Computed values

| compound | symmetry | case | functional | remark | result | measured |
|---|---|---|---|---|---|---|
| BeZnSeTe | Pmm2 | - | GGA-PBEsol | - | volume 22.2 Å³/atom | - |
| SrCa3MgIn3 | R3m | R3m order with 50% unlike pairs | WC | - | density of states within about 0.4 eV of the Fermi level 0.533 states/eV per atom | - |
| RuRh2In3 | No. 139 | (001) plane strained biaxially by +2.25% | r²SCAN | - | volume 16.9 Å³/atom | - |
| Cs2KHfOF5 | I4mm | - | DD-r2SCANH | - | theoretical band gap 8.77 eV | - |
| LiICl2 | No. 194 | 1 GPa | HSE | - | mean electron effective mass 0.51 m_e | - |
| Sn2Se3 (tin sesquiselenide) | No. 166 | - | SevenNet-l3i5 (machine-learned potential) | doubtful: it includes the strain energy of another functional's geometry | formation energy -0.34 eV/atom | - |
| C8H8Br4 | P21/c | at 1 GPa | r2SCAN+D3(BJ) | - | volume 12.3 Å³/atom | C8H8Br4 (P21/c) at ambient pressure: volume 13.40 Å³/atom (173 K, diffraction) |
| Ba5Ga6 | No. 187 | - | HSE | - | formation energy -0.43 eV/atom | - |
| Cu6BiSbSe8 | Amm2 | +1.2% biaxial strain in the (001) plane | r²SCAN | - | lattice constant a 8.238 Å; lattice constant b 8.151 Å; lattice constant c 11.10 Å; density 5.989 g/cm³; mean distance to the nearest neighbour 2.432 Å; shortest distance from Sb to its first shell of neighbours 2.663 Å | - |
| Ba6SnO8 | No. 225 | - | mBJ | - | theoretical smallest direct gap 3.890 eV | - |
| SmNiRuGe2 | No. 119 | 1.5 GPa | GGA-PBEsol | - | volume 16.8 Å³/atom | - |
| BiNiO3 | Pm-3m | - | SevenNet-l3i5 (machine-learned potential) | - | bulk modulus 176 GPa | - |
| Zr4Ta4SiGe3 | No. 6 | using the Zr4Mo4SiGe3 cell parameters | GGA-PBEsol | - | elastic Debye temperature 402.7 K | - |
| β-cristobalite SiO2 | I-42d | - | GGA-PBEsol | - | volume 15.3 Å³/atom | SiO2 (P3221): volume 12.57 Å³/atom (diffraction) |
| Li2O (lithia) | No. 62 | +3% (100) biaxial strain, out-of-plane dimension fixed | GGA-PBEsol | - | hole mass (harmonic mean over directions) 1.519 m_e; energy relative to the unstrained cell 5.886 meV/atom; mean in-plane stress, positive in tension 4.498 GPa | - |
| BaGdS2 | No. 166 | (0001) plane strained biaxially by -2.4% | PET-OMat-S (machine-learned potential) | - | energy relative to the unstrained cell 8.477 meV/atom; mean in-plane stress, positive in tension -2.116 GPa | - |
| TiSn2Pt2Se10 | No. 156 | - | r2SCAN+rVV10 | - | volume 23.5 Å³/atom | - |
| C22Br14 | C2/m | - | SCAN+rVV10 | doubtful: it includes the strain energy of another functional's geometry | formation energy 0.20 eV/atom | - |
| Hf3TaC4 | No. 221 | - | LDA | - | bulk modulus 292 GPa | - |
| Fe5Al3 | Immm | - | PET-OMat-S (machine-learned potential) | - | volume 11.6 Å³/atom | - |
| AlPSnS | P3m1 | - | rev-vdW-DF2 | - | lowest optical phonon at the zone centre (negative if imaginary) 68.86 cm⁻¹ | - |
| PbBi2ZrO6 | No. 146 | - | SCAN | - | theoretical smallest direct gap 2.774 eV | - |
| antiperovskite Sc3InN | Pm-3m | - | HSE | - | density of states within about 0.2 eV of the Fermi level 0.392 states/eV per atom | - |
| YCuC | P42/mmc | - | GGA-PBEsol | - | formation energy -0.21 eV/atom | - |
| CrRu3 | No. 221 | - | GGA-PBEsol | - | density 11.41 g/cm³; mean distance to the nearest neighbour 2.634 Å; lattice constant a 3.726 Å; mean distance from the Ru site to its 12 nearest neighbours 2.634 Å | - |
| CsAlS2 | No. 166 | - | LAK | - | hole mass (harmonic mean over directions) 0.796 m_e | - |
| W2Co3Ag3 | No. 38 | [100]–[001] shear strain: +1.5% | EAM (force field) | doubtful: the cells may differ in a second way, such as a distortion that only some of them made, so their differences needn't come from the stated change | energy relative to the unstrained cell -26.92 meV/atom; shear stress -3.120 GPa | - |
| W5Mo4Fe | No. 123 | - | SevenNet-l3i5 (machine-learned potential) | without LO-TO splitting | highest zone-center phonon frequency 196 cm-1 | - |
| Mg7MnO8 | No. 123 | under uniaxial strain of +0.5% in the [110] direction | r²SCAN | - | lattice constant a 4.243 Å; lattice constant c 8.457 Å; density 3.852 g/cm³; mean distance to the nearest neighbour 2.095 Å; shortest distance from O to its first shell of neighbours 2.043 Å; longest distance from O to its first shell of neighbours 2.186 Å | - |
| Zr3NbFe2 | P4/mmm | - | GGA-PBEsol | - | bulk modulus 155 GPa | - |
| V4Pt5Pd | P4/mmm | - | GGA-PBEsol | - | bulk modulus 263 GPa | - |
| Na4CaBi2 | No. 166 | - | PET-MAD-S 1.6 (machine-learned potential) | - | formation energy -0.62 eV/atom | - |